DFT results

BaSnZr2O6 [Amm2]
functional: DFT (PBEsol)
theoretical density: 6.101 g/cm3
average distance from each atom to its closest neighbor: 2.129 Å
a: 8.283 Å
b lattice parameter: 5.878 Å
unit-cell edge length c: 5.976 Å
mean distance between the Sn site and its first-shell neighbors: 2.146 Å

CaTiO2S [P4/mmm, no. 123]
functional: DFT (PBE)
theoretical density: 3.361 g/cm3
average distance from each atom to its closest neighbor: 2.213 Å
a: 3.890 Å
unit-cell edge length c: 4.964 Å
avg. NN distance at the S site (6 neighbors): 2.661 Å

WSnS4 [P-3m1]
functional: r²SCAN+D3(BJ)
theoretical density: 5.921 g/cm3
average distance from each atom to its closest neighbor: 2.494 Å
a: 3.366 Å
unit-cell edge length c: 24.63 Å
avg. NN distance at the Sn site (6 neighbors): 2.535 Å

TaRu3 [Pm-3m, no. 221]
functional: DFT (PBE)
theoretical density: 13.59 g/cm3
average distance from each atom to its closest neighbor: 2.756 Å
a: 3.897 Å
avg. NN distance at the Ru site (12 neighbors): 2.756 Å

carborundum (SiC) [P63/mmc, no. 194]
functional: rev-vdW-DF2
theoretical density: 2.291 g/cm3
average distance from each atom to its closest neighbor: 1.788 Å
a: 3.097 Å
unit-cell edge length c: 7.000 Å
avg. NN distance at the Si site (3 neighbors): 1.788 Å
measured: SiC (mixed 4H and 6H, P63mc): density = 3.21 g/cm³ (ceramic, sintered with 1.5 wt% C added, about 0.6 wt% O in powder)

GeO2 [C2/c]
functional: DFT (PBEsol)
theoretical density: 4.343 g/cm3
average distance from each atom to its closest neighbor: 1.757 Å
a: 7.394 Å
b lattice parameter: 13.26 Å
unit-cell edge length c: 7.380 Å
β (conventional cell): 117.8 degrees
measured: GeO2 (phase not stated): density = 4.25 g/cm³

InGaAl2O6 [R3, no. 146]
functional: DFT (PBEsol)
theoretical density: 5.654 g/cm3
average distance from each atom to its closest neighbor: 1.922 Å
a: 5.035 Å
unit-cell edge length c: 13.43 Å
avg. NN distance at the In site (6 neighbors): 2.172 Å

CoPdFe [I4mm, no. 107]
functional: DFT (PBE)
theoretical density: 9.431 g/cm3
average distance from each atom to its closest neighbor: 2.478 Å
a: 2.895 Å
unit-cell edge length c: 9.297 Å
avg. NN distance at the Fe site (12 neighbors): 2.646 Å

Li2GaScO4 [C2/m, no. 12]
functional: DFT (PBEsol)
theoretical density: 4.228 g/cm3
average distance from each atom to its closest neighbor: 2.040 Å
a: 9.857 Å
b lattice parameter: 2.995 Å
unit-cell edge length c: 5.192 Å
β (conventional cell): 99.32 degrees

ZnCdGa4O8 [F-43m, no. 216]
functional: r2SCAN meta-GGA
theoretical density: 6.316 g/cm3
average distance from each atom to its closest neighbor: 2.005 Å
a: 8.504 Å
avg. NN distance at the Ga site (6 neighbors): 2.007 Å

TiVS2Se2 [P2/m, no. 10]
functional: PBE+D3(BJ)
theoretical density: 4.871 g/cm3
average distance from each atom to its closest neighbor: 2.407 Å
a: 5.741 Å
b lattice parameter: 3.310 Å
unit-cell edge length c: 5.757 Å
β (conventional cell): 91.26 degrees

B2 LiPd
functional: DFT (PBE)
theoretical density: 7.038 g/cm3
average distance from each atom to its closest neighbor: 2.590 Å
a: 2.991 Å
avg. NN distance at the Pd site (8 neighbors): 2.590 Å
measured: a = 2.986 Å (diffraction)